{"compound": "GeSi2C2Sn", "space_group": "P3m1", "method": "SevenNet-0 (machine-learned potential)", "remark": "without LO-TO splitting", "highest-frequency Γ mode without LO–TO splitting [cm-1]": 733}
{"compound": "Ga2PAs", "space_group": "C2", "system": "neutral Ga vacancy (next to 2 As and 2 P), 36-atom cell, from the pure elements", "method": "DFT (PBEsol)", "remark": "doubtful: it includes the strain energy of another functional's geometry", "defect formation energy [eV]": 3.72}
{"compound": "PbSnGeTe4", "space_group": "R3m", "system": "ultrathin sheet, 1-layer", "method": "PET-OMAD-S (machine-learned potential)", "remark": "doubtful: it includes the strain energy of another functional's geometry", "E_f [eV per atom]": -0.13}
{"compound": "LiPd", "space_group": "P-6m2", "method": "DFT (PBE)", "remark": "doubtful: it includes the strain energy of another functional's geometry", "E_f [eV per atom]": -0.43}
{"compound": "Ti3CoPd2Ge3 (010) surface", "space_group": "Amm2", "system": "17.2 Å thick", "method": "WC", "remark": "doubtful: it includes the strain energy of another functional's geometry", "E_surf [J/m²]": 2.21}
{"compound": "HfTiSi2", "system": "(100) film, about 7 Å thick (on the ordered crystal's own axes), with V for the outermost Ti", "method": "DFT (PBE)", "net spin moment [μB per atom]": 0.18}
{"compound": "HfCoNiSi2 (100) surface", "space_group": "I-4m2", "system": "5.5 Å thick", "method": "DFT-LDA", "average DOS within approximately ±0.2 eV of the Fermi level [states/eV per atom]": 0.958, "spin polarization near EF [%]": -1.24, "largest local magnetic moment (spin contribution) [Bohr magnetons]": 0.050}
{"compound": "Mg2HfSiAs4", "space_group": "I-4", "method": "DFT (PBEsol)", "mean atomic volume [Å³ per atom]": 25.4}
{"compound": "PdNiGaAs (010) surface", "space_group": "Pmn2_1", "system": "16.9 Å thick", "method": "DFT-LDA", "E_vac − EF [eV]": 5.03}
{"compound": "Mg3Sc (111) surface", "space_group": "Pm-3m", "system": "10.3 Å thick", "method": "r2SCAN meta-GGA", "E_vac − EF [eV]": 3.73}
{"compound": "Ga2AlN3 (11-20) surface", "space_group": "P3m1", "system": "8.0 Å thick", "method": "RPBE", "theoretical minimum direct band gap [eV]": 1.696, "expt.": "Ga2AlN3 (alloy, P63mc): band gap = 4.09 eV (film, photoluminescence peak)"}
{"compound": "CaMg4O5", "space_group": "R-3m", "method": "DFT (PBE)", "remark": "doubtful: it includes the strain energy of another functional's geometry", "E_f [eV per atom]": -2.67}
{"compound": "CuPt-ordered In2PAs (11-20) surface", "system": "4.2 Å thick", "method": "HSE06 hybrid DFT", "theoretical minimum direct band gap [eV]": 2.429}
{"compound": "ZrSn3S8", "space_group": "R-3m", "method": "HSEsol", "theoretical largest Eg near the Fermi energy [eV]": 1.425, "theoretical electronic gap between occupied and empty levels [eV]": 1.425}
{"compound": "vacancy-ordered double perovskite Rb2SnCl6", "space_group": "Fm-3m", "method": "r2SCAN+D3(BJ)-ATM", "static εr": 6.0}
{"compound": "SnGe2S3Se3", "space_group": "P31m", "method": "PBE+D3(BJ)", "theoretical energy gap [eV]": 0.26}